First-principles data

- Zn₇BeTi₈N₁₆ (P1): r²SCANh calculated density 4.80 g/cc, ΔE vs. competing phases 22 meV atom⁻¹
- Zr₅Pb₃ (P6₃/mcm): r²SCAN+rVV10 heat of formation -0.40 eV per atom [experimental value: formation enthalpy = -404 kJ/mol (give or take 0.032, by direct synthesis calorimetry)]
- Sc₄C₃ (100) surface (I4̄3d): r2SCAN meta-GGA WF 2.52 eV
- Ti3Co4Cu (R-3m): r2SCAN meta-GGA G 80 GPa, Young's modulus 207 GPa
- TlAsO₂ (Cc): vdW-DF-cx calculated density 7.01 g/cc, ΔE vs. competing phases -22 meV atom⁻¹
- YIr3 (R-3m), (0001) surface: r2SCAN meta-GGA WF 2.99 eV
- LaNi₅Si₃ (Cmcm): r2SCAN meta-GGA total magnetic moment per atom 0.00 Bohr magnetons per atom
- Gd2Ti2O7 (Fd-3m): HSE06 hybrid DFT theoretical Eg^dir 4.54 eV, calculated density 6.62 g/cc, ΔE vs. competing phases 2 meV atom⁻¹ [experimental value: band gap = 3.5 eV (cubic pyrochlore), density = 6660 kg/m³]
- CdSc2S4 (Fd-3m): r2SCAN meta-GGA G 27 GPa, Young's modulus 72 GPa
- beryllium diphosphide (114) surface (I4₁/amd): r2SCAN meta-GGA WF 5.30 eV
- ScTi₂N₃ (P3̄m1): r2SCAN meta-GGA total magnetic moment per atom 0.00 Bohr magnetons per atom
- Eu₂InGe (Pbcm): r²SCAN+rVV10 total magnetic moment per atom 3.58 Bohr magnetons per atom
- Ti₂AgSi₂ (C2/m): r2SCAN meta-GGA heat of formation -0.39 eV per atom
- CaScSb (I4/mmm): r²SCAN+rVV10 (remark: the magnetic order is undecided) largest atom-resolved magnetic moment 0.50 μ_B, magnetization 0.11 T, abs(P(EF)) 50 %, energy by which FM order is favored over the best competing order 1 meV per magnetic atom
- LaFeNi₈Ge₄ (Fmm2): r2SCAN meta-GGA heat of formation -0.35 eV per atom
- ZrAgCd (112̄0) surface (P6₃/mmc), slab: large: RPBE F adsorption energy (RPBE) -1.94 eV
- barium metatantalate (Pbam): HSE06 hybrid DFT minimum vertical separation between the two lowest conduction bands near the CBM (HSE06, up to 5 eV) 0.16 eV
- Ba₅Ti₂N₆ (P1̄): r2SCAN meta-GGA compression modulus 64 GPa
- Zn₂₆GaS₂₇ (F4̄3m): DFT (PBEsol) mean atomic volume 19.4 Å^3/atom
- Ga₂HfO₅ (Cmcm): HSE06 hybrid DFT theoretical Eg^dir 5.28 eV
- Ti₂ReOs (331) surface (Fm3̄m): r²SCAN+rVV10 γ_surf 3.65 J/m^2
- half-Heusler YbPtSb: r²SCAN+rVV10 (remark: the magnetic order is undecided) largest atom-resolved magnetic moment 0.53 μ_B, magnetization 0.00 T
- MgTi₅N₆ (C2/m), isolated Cl impurity: r2SCAN meta-GGA ΔH_sol(Cl on N site) 1.11 eV, solution energy of Cl on the N site at saturation 4.35 eV, ΔV per Cl-for-N substitution 12.2 Å³
- Nb₂Ni₃Ga (112̄0) surface (P6₃/mmc): r2SCAN meta-GGA (remark: on (11−20), with the saddle 0.93 eV below the gas) r2SCAN E_act for surface dissociation of H₂S (gas-phase initial state) 0.00 eV
- CsSnSe₃ (P1̄): r²SCAN+rVV10 G 10 GPa, Young's modulus 26 GPa
- TaV₂C (P6₃/mmc): r2SCAN meta-GGA heat of formation -0.32 eV per atom
- CaIr2O6 (P-31m), neutral O vacancy: r2SCAN meta-GGA total magnetic moment difference (cell with one vacancy minus perfect cell) 2 μ_B
- Ba2GeSb2 (P21/c), (001) surface: r²SCAN+rVV10 γ_surf 0.57 J/m^2
- Nb₆Zn₇ (011̄5) surface (R3̄m): r2SCAN meta-GGA γ_surf 2.27 J/m^2
- MgSnAsP (I212121): G0W0 from r²SCAN theoretical G0W0 band gap 1.89 eV
- SrRh₄Ge₆ (I4̄2m): RPBE (remark: −0.10 eV and +0.29 eV on other faces) RPBE-calculated ΔE_ads(H) − ΔE_ads(OH) 0.40 eV
- Cs₁₆Ag₈YSc₇Br₄₈ (Fm3̄m): HSEsol total magnetic moment per atom 0.00 Bohr magnetons per atom